| compound | space group | case | theory | calculated bandgap energy [eV] | expt. |
|---|---|---|---|---|---|
| SnNb$_2$ | Cmmm, orthorhombic | on the lattice of Hf2Sn | DFT-PBEsol | 0.00 | - |
| MoCaO$_4$ | Cmcm, orthorhombic | - | GW (G₀W₀@PBEsol) | 6.14 | MoCaO4 (tetragonal scheelite, I41/a): band gap 3.79 eV (powder, UV-vis diffuse reflectance) |